Calculated properties

scandium chromium phosphide ScCrP (Pnma, no. 62) by r2SCAN meta-GGA => magnetic moment 0.00 μB per atom
BaTi₂As₂O (P4/mmm, no. 123) by DFT (PBE) => magnetic moment 0.00 μB per atom
potassium tantalum sulfide KTaS₃ (Cmc2₁, no. 36) by r2SCAN meta-GGA => electronic permittivity by r2SCAN 6.11
AcAu₂ intermetallic (I4₁/amd, no. 141) by r2SCAN meta-GGA => calculated band gap 0.00 eV
lanthanum gallium hydride LaGa₂H (P3m1, no. 156), element: H by DFT (PBE) => energy above rivals once emptied of H -67 meV per atom
HfFe₈Al₄ intermetallic (I4/mmm, no. 139) by r2SCAN meta-GGA => volume 13.5 Å³ per atom
sodium samarium niobium oxide Na₅Sm₂NbO₈ (P2/m, no. 10) by HSE06 hybrid DFT (remark: 4f levels left out) => calculated band gap 5.29 eV
nickel cobalt selenide Ni₂CoSe₃ (P6₃/mcm, no. 193) by r2SCAN+rVV10 => formation energy -0.30 eV per atom
NaLi₂LaBi₂ intermetallic (P3̄m1, no. 164) by r2SCAN meta-GGA => density 6.31 g/cm³, cohesive energy 2.99 eV/atom
Mg5Ni2O8 (Immm), double counting: following, kelvin: 600 by PBEsol+DMFT at 600 K => magnetic ions' share of the states at the poorer edge of the gap by DMFT, taken as 0 if there is no gap or a wide band sets it 1 %
KInTe2 (I-4m2) by HSEsol => calculated band gap 1.34 eV
Nd₂O₂Te (neodymium oxytelluride) (P3̄m1, no. 164) by DFT (PBE) => formation energy -2.77 eV per atom
CsAgH2 (P4/mmm) by r2SCAN meta-GGA => magnetic moment 0.00 μB per atom
calcium lanthanum hydride CaLaH₅ (P3m1, no. 156) by r2SCANh => calculated band gap 0.93 eV
NaAlSi₂O₆ jadeite by HSE06 hybrid DFT => calculated band gap 7.43 eV
BaReO₄Cl (I4̄, no. 82) by HSE06 hybrid DFT => calculated least direct gap 5.06 eV, calculated band gap with spin-orbit coupling 4.86 eV
PdSn₂ intermetallic (Pa3̄, no. 205) by r2SCAN meta-GGA => volume 23.4 Å³ per atom; vs experiment: PdSn2 (I41/acd): volume = 21.37 Å³/atom (diffraction)
Cd3U2Cl12 (P-3) by r2SCAN+rVV10 (remark: the magnetic order is undecided) => largest atomic moment 2.68 μB, magnetisation 0.00 T, lead of parallel spins over the best other order 0.0 meV per magnetic atom
niobium molybdenum fluoride NbMoF₈ (Cmmm, no. 65) by r2SCAN+U => calculated least direct gap 1.10 eV
lithium copper sulfide LiCuS (P4/nmm, no. 129) by r2SCAN+rVV10 => formation energy -0.81 eV per atom
Yb₂AsS (R3̄m, no. 166) by r2SCAN meta-GGA => magnetic moment 0.24 μB per atom
yttrium palladium antimonide Y₄Pd₃Sb₈ (P4̄2m, no. 111) by DFT (PBE) => formation energy -0.80 eV per atom
cesium lanthanum copper selenide CsLa₂CuSe₆ (C2/m, no. 12) by HSE06 hybrid DFT => calculated band gap 1.50 eV
WReB4 (Pmm2) by r2SCAN meta-GGA => bulk modulus 331 GPa
sodium praseodymium tin oxide NaPrSnO₄ (Pmc2₁, no. 26) by r2SCAN meta-GGA (remark: 4f moments left out) => magnetic moment 0.00 μB per atom
hcp platinum monohydride by r2SCAN meta-GGA => density of H s states at the Fermi level 0.029 per eV per atom of any kind
Cs2Pt (Pnma) by r2SCAN+rVV10 => density 6.77 g/cm³, energy above competing phases 2 meV/atom, cohesive energy 2.67 eV/atom
cobalt niobium oxide CoNbO₄ (I4₁md, no. 109) by HSE06 hybrid DFT => calculated least direct gap 3.47 eV
Sr2RuTcO6 (Cmcm) by r2SCAN meta-GGA => magnetic moment 0.00 μB per atom
Zr₅ZnGa₂ intermetallic (I4/mcm, no. 140) by r2SCAN meta-GGA => magnetic moment 0.35 μB per atom
scandium tungsten oxide ScWO₄ (Cmmm, no. 65) by r2SCAN+U => formation energy -2.92 eV per atom
FeBO3 (Pnma) by r2SCAN+U => largest atomic moment 4.02 μB, magnetisation 0.00 T, lead of parallel spins over the best other order -116 meV per magnetic atom; vs experiment: FeBO3 (R-3c): ordered moment = 4.7 μB (for Fe, at 77 K), saturation magnetisation = 0.0115 T (300 K)